Calculated properties

K₂ReF₄Cl₂ in P4/mmm was studied in PBE, where its degree of spin polarisation around E_F equals -3.17 % and its maximum site-projected spin moment equals 2.858 Bohr magnetons. Ca₃SnI₈ in P3m1 (keeping the Pb₃SnI₈ lattice) was studied in optB88-vdW, where its calculated bandgap energy equals 2.20 eV. As measured, unstrained GaN (wurtzite, P63mc) has a band gap of 3.44 eV (300 K). Within vdW-DF2, wurtzite GaN in P6₃mc ((0001) plane strained biaxially by +0.75%) is found to have a calculated direct band gap of 1.154 eV. NbFeSb half-Heusler was studied in r2SCAN, where its volume per atom equals 17.3 A^3/atom. Within PW91, a freestanding sheet of ordered Mo₀.₂₅W₀.₇₅S₀.₅Se₁.₅ (-1.5% in-plane biaxial strain) (remark: doubtful) is found to have a valence band maximum below the vacuum level of 5.12 eV. As measured, unstrained NbN (Fm-3m) has a bulk modulus of 292 GPa (single crystal, from measured single-crystal elastic constants). rock-salt NbN (keeping the HfN lattice) was studied in PET-OMat-S (machine-learned potential), where its B_0 equals 230 GPa. B2 ScAl in Pm3̄m was studied in RPBE, where its stiffness matrix element C44 equals 84.84 GPa and its ν_H equals 0.270. A freestanding sheet of YSbS₃ was studied in PBE, where its valence band maximum below the vacuum level equals 6.16 eV. Within HSE06, Ba₂RuNbO₆ in P4/mmm is found to have a magnetic moment per atom of 0.11 Bohr magnetons per atom. TiSi in F4̄3m (12 GPa) was studied in PET-OMat-S (machine-learned potential), where its volume per atom equals 20.9 A^3/atom. Experiment gives CoFe (Pm-3m) an ordered moment of 2.8 μB (for Fe, ordered alloy, approximate, neutron diffraction and magnetization). Within PBE, CoFe in Cmmm is found to have a density of states within about 0.2 eV of the Fermi energy of 0.845 states/eV per atom, a degree of spin polarisation around E_F of -61.93 % and a maximum site-projected spin moment of 2.589 Bohr magnetons. Within PBE, RbTlMg2F6 in P4/mmm (remark: doubtful) is found to have an electron effective mass m* of 0.68 m₀. Within rigid-ion Morse (force field), ordered Ba₀.₅Sr₀.₅TiO₃ in Fm3̄m ((111) plane strained biaxially by -1.5%) is found to have a volume per atom of 12.2 A^3/atom. VNbO4 in P-4m2 (on the lattice of LuNbO4) was studied in PBEsol, where its average distance from each atom to its closest neighbor equals 1.979 Å and its V-site bond length averaged over the 4 nearest neighbours equals 1.995 Å. SbSe₃ in P4/mmm was studied in PET-OMAD-S (machine-learned potential) (remark: without LO-TO splitting), where its highest phonon wavenumber at q = 0 (without LO–TO splitting) equals 112 1/cm. Within PET-OMat-S (machine-learned potential), Ge2ScGaTe5 in P3m1 (remark: doubtful: it includes the strain energy of another functional's geometry) is found to have an enthalpy of formation of -0.42 eV per atom.